Simulation summary

| compound | space group | case | method | remark | result | measured |
|---|---|---|---|---|---|---|
| ThO2 | Fm-3m | -2.25% uniaxial strain along [111] | r2SCAN meta-GGA | without LO-TO splitting | maximum zone-center phonon frequency (no LO-TO splitting) 461 cm^-1 | ThO2 (Fm-3m): highest zone-centre phonon 466 cm⁻¹ (by Raman spectroscopy, on a single crystal) |
| W8NbMo | P-1 | -3% biaxial strain in the (001) plane | GGA-PBEsol | - | mean atomic volume 15 Å³/atom | - |
| RhAgSe2 | #160 | - | GGA-PBEsol | - | lowest optical-branch frequency at the BZ center (negative for an imaginary mode) 45.28 cm^-1 | - |
| Ca6Se4S | C2 | - | r2SCAN meta-GGA | - | highest zone-center phonon frequency of the computed cell 250.2 cm^-1; energy relative to the composition-weighted average of Ca6S5 and Ca6Se5 in their C2/m forms 4.607 meV/atom | - |